Computed values

Formula	Symmetry	Method	Result	expt.
AgAlSc	P-6m2, #187	r²SCAN	shortest Ag–Al distance 2.61 angstrom; shortest Sc–Ag distance 3.06 angstrom	-
Ba2LaO6V	Fm-3m, #225	r²SCAN	position of the highest-frequency peak in the oxygen NQR spectrum 0.068 MHz	-
BaHgF6	R-3m	r²SCAN	valence-band hole effective mass within the ab plane 6.8 m_e; hole effective mass along the c axis 2.9 m_e	-
C15 EuIr2	-	r²SCAN	E_form -0.58 eV/atom	-
CoPd3Ti4	P4/mmm, #123	r²SCAN	⟨V_Bader⟩(Ti) 10.6 Å^3; ⟨V_Bader⟩(Co) 16.4 Å^3; ⟨V_Bader⟩(Pd) 20.3 Å^3	-
Hf3Mn2Co	Pmmm	r²SCAN	n(Hf 5d) per atom summed over filled states 3.2; Hf 5d-band center vs. E_F (occupied states) -2.26 eV; n(Mn 3d) per atom summed over filled states 5.9; Mn 3d-band center vs. E_F (occupied states) -1.83 eV; n(Co 3d) per atom summed over filled states 7.8; Co 3d-band center vs. E_F (occupied states) -2.33 eV	-
Ir2Re	Cmcm, #63	r²SCAN	ρ × λ (worst axis) 21.4 ×10⁻¹⁶ Ω m²	-
CCa2Co2Sn2	C2/m, #12	r²SCAN	C11 103 GPa; C12 56.5 GPa; C13 50.6 GPa; C22 141 GPa; C23 41.0 GPa; C33 112 GPa	-
AlCuY2	Amm2, #38	r²SCAN	unscreened free-carrier plasma energy ħω_p 3.24 eV; minimum principal-axis bare plasma energy ħω_p,min 2.45 eV; lowest plasmon energy 13.06 eV; Q_LSP (−ε′/ε″) at 633 nm 0.55; solar absorptivity of the opaque material 42 %; visible light transmittance of a 10 nm film 41 %	-
BiCrS2	P21/m	r2SCAN+rVV10	V_zz(Bi) 70.1 ×10²¹ V/m²; asymmetry parameter η of the Bi EFG tensor 0.04; absolute value of the nuclear quadrupole coupling constant of bismuth 715 MHz; position of the highest-frequency peak in the bismuth NQR spectrum 119 MHz; V_zz(Cr) 0.67 ×10²¹ V/m²; asymmetry parameter η of the Cr EFG tensor 0.26	-
AcMgO6Pu	P312, #149	r2SCAN+U	μ_0M_s 0.086 T	-
GaHf2Si	P2_1/m, #11	r²SCAN	n(Si 3p) per atom summed over filled states 2.9; Si 3p-band center vs. E_F (occupied states) -3.58 eV	-
F3Sb	R-3, #148	r2SCAN+rVV10	V/N 20.1 Å³ per atom	F3Sb (Ama2): volume 16.76 Å³/atom (diffraction)
Cu5Pt6Sn	Immm, #71	r²SCAN	E_form -0.26 eV/atom	-
CaNiIrP2	I-4m2	r²SCAN	mean imaginary dielectric constant ε₂ due to interband transitions at wavelengths of 800 to 2500 nm 32	-
Ni5SbSc	P4/mmm, #123	r²SCAN	free-carrier plasma frequency 2.47 eV; Fermi-surface rms average of v_F 4.29 ×10⁵ m/s; λ × ρ_0 38.0 ×10⁻¹⁶ Ω m²; minimum plasma frequency 2.26 eV; maximum Drude plasma frequency 2.84 eV; resistivity–mean free path product along the best axis 30.3 ×10⁻¹⁶ Ω m²	-